{"formula": "CdSiF₆", "sg": "R-3, No. 148", "case": "-2% biaxial strain parallel to (10-10)", "xc": "HSE06", "remark": "without LO-TO splitting", "highest zone-center phonon [cm-1]": 715}
{"formula": "RbLiBr2", "sg": "Immm", "xc": "PBEsol", "remark": "without LO-TO splitting", "highest zone-center phonon [cm-1]": 371}
{"formula": "MoGeO2", "sg": "R-3m", "case": "-1% uniaxial strain along [11-20]", "xc": "SevenNet-0 (machine-learned potential)", "remark": "without LO-TO splitting", "highest zone-center phonon [cm-1]": 585}
{"formula": "Cd4SSe3", "sg": "R3m", "case": "-1% biaxial strain in the (0001) plane", "xc": "PBEsol", "remark": "without LO-TO splitting", "highest zone-center phonon [cm-1]": 275}
{"formula": "Ca₂AlTaO₆", "sg": "Fm-3m, No. 225", "xc": "PBEsol", "remark": "without LO-TO splitting", "highest zone-center phonon [cm-1]": 917}
{"formula": "InAlSb₂", "sg": "P-4m2, No. 115", "case": "+1.6% biaxial strain parallel to (001)", "xc": "r2SCAN", "remark": "without LO-TO splitting", "highest zone-center phonon [cm-1]": 314}
{"formula": "Ga4Al3PAs6", "sg": "R3m", "case": "-1.5% uniaxial strain along [0001]", "xc": "r2SCAN", "remark": "without LO-TO splitting", "highest zone-center phonon [cm-1]": 414}
{"formula": "TiNbV4", "sg": "F-43m", "xc": "PBEsol", "remark": "without LO-TO splitting", "highest zone-center phonon [cm-1]": 351}
{"formula": "WReSSe₃", "sg": "Pmn2₁, No. 31", "xc": "rVV10", "remark": "without LO-TO splitting", "highest zone-center phonon [cm-1]": 367}
{"formula": "CsH₂N", "sg": "Cm, No. 8", "case": "+1% biaxial strain parallel to (100)", "xc": "vdW-DF2", "remark": "without LO-TO splitting", "highest zone-center phonon [cm-1]": 3294}
{"formula": "Ge₄SSeTe₂", "sg": "R3m, No. 160", "xc": "PBEsol", "remark": "without LO-TO splitting", "highest zone-center phonon [cm-1]": 224}
{"formula": "Zr2W3N5", "sg": "P-6m2", "xc": "PET-MAD-S 1.6 (machine-learned potential)", "remark": "without LO-TO splitting", "highest zone-center phonon [cm-1]": 614}
{"formula": "AuGaTe₂", "sg": "I-42d, No. 122", "xc": "r2SCAN", "remark": "without LO-TO splitting", "highest zone-center phonon [cm-1]": 198}
{"formula": "Na₃LuF₆", "sg": "R3, No. 146", "xc": "HSE06", "remark": "without LO-TO splitting", "highest zone-center phonon [cm-1]": 469}
{"formula": "CaCu₂As₂", "sg": "P-3m1, No. 164", "xc": "MACE-MPA-0 (machine-learned potential)", "remark": "without LO-TO splitting", "highest zone-center phonon [cm-1]": 187}
{"formula": "TiFeNiSi₂", "sg": "I-4m2, No. 119", "xc": "optPBE-vdW", "remark": "without LO-TO splitting", "highest zone-center phonon [cm-1]": 532}
{"formula": "Si5C3Ge2", "sg": "I-4m2", "xc": "PET-OMAD-S (machine-learned potential)", "remark": "without LO-TO splitting", "highest zone-center phonon [cm-1]": 722}
{"formula": "TlBiTe2", "sg": "R3m", "xc": "PBEsol", "remark": "without LO-TO splitting", "highest zone-center phonon [cm-1]": 117}
{"formula": "zinc blende SiGe", "sg": "F-43m, No. 216", "case": "P = 1.5 GPa", "xc": "PBEsol", "remark": "without LO-TO splitting", "highest zone-center phonon [cm-1]": 414, "measured": "Si0.5Ge0.5 (diamond-type random alloy, Fd-3m): highest zone-centre phonon = 490 cm⁻¹ (film, 300 K, Raman scattering)"}
{"formula": "BeO", "sg": "Pm-3n, No. 223", "case": "P = 15 GPa", "xc": "Tersoff (force field)", "remark": "without LO-TO splitting", "highest zone-center phonon [cm-1]": 1313, "measured": "BeO (bromellite, P63mc) at ambient pressure: highest zone-centre phonon = 1097 cm⁻¹ (Raman)"}
{"formula": "Ga₄NP₂Sb", "sg": "P3m1, No. 156", "case": "[1-100] axis strained uniaxially by -2%", "xc": "MACE-MPA-0 (machine-learned potential)", "remark": "without LO-TO splitting", "highest zone-center phonon [cm-1]": 480}
{"formula": "LiYNiSi", "sg": "F-43m, No. 216", "case": "in the unit cell of LiYPdSi", "xc": "MACE-MPA-0 (machine-learned potential)", "remark": "without LO-TO splitting", "highest zone-center phonon [cm-1]": 396}
{"formula": "geikielite (MgTiO3)", "sg": "R-3", "case": "-3.6% uniaxial strain along [1-100]", "xc": "PBEsol", "remark": "without LO-TO splitting", "highest zone-center phonon [cm-1]": 718, "measured": "unstrained MgTiO3 (R-3): highest zone-centre phonon = 714 cm⁻¹ (powder, 293 K, Raman spectroscopy)"}
{"formula": "SrCdO2", "sg": "Pnma", "xc": "r²SCAN+D4", "remark": "without LO-TO splitting", "highest zone-center phonon [cm-1]": 548}
{"formula": "Pb₅SnS₄Se₂", "sg": "P-3m1, No. 164", "case": "-1.2% biaxial strain parallel to (11-20)", "xc": "PBEsol", "remark": "without LO-TO splitting", "highest zone-center phonon [cm-1]": 230}
{"formula": "Be5STe4", "sg": "Imm2", "xc": "r2SCAN", "remark": "without LO-TO splitting", "highest zone-center phonon [cm-1]": 544}
{"formula": "Zn₇S₂Te₅", "sg": "R3m, No. 160", "xc": "r2SCAN", "remark": "without LO-TO splitting", "highest zone-center phonon [cm-1]": 320}
{"formula": "MgAl₂Se₄", "sg": "I-42m, No. 121", "xc": "PET-OMAD-S (machine-learned potential)", "remark": "without LO-TO splitting", "highest zone-center phonon [cm-1]": 406}
{"formula": "CaRuAl₂", "sg": "P4/mmm, No. 123", "xc": "SOGGA11", "remark": "without LO-TO splitting", "highest zone-center phonon [cm-1]": 371}
{"formula": "Ag8Al", "sg": "I4/mmm", "case": "+1.5% biaxial strain in the (110) plane", "xc": "PBEsol", "remark": "without LO-TO splitting", "highest zone-center phonon [cm-1]": 203}
{"formula": "ZrHf₂CN₂", "sg": "Imm2, No. 44", "xc": "PET-OMat-S (machine-learned potential)", "remark": "without LO-TO splitting", "highest zone-center phonon [cm-1]": 594}
{"formula": "GeSb₂Te₄", "sg": "R3m, No. 160", "case": "[11-20] axis strained uniaxially by +3%", "xc": "LDA", "remark": "without LO-TO splitting", "highest zone-center phonon [cm-1]": 180, "measured": "GeSb2Te4 (alloy, R-3m): highest zone-centre phonon = 172.5 cm⁻¹ (film, Raman scattering at 633 nm)"}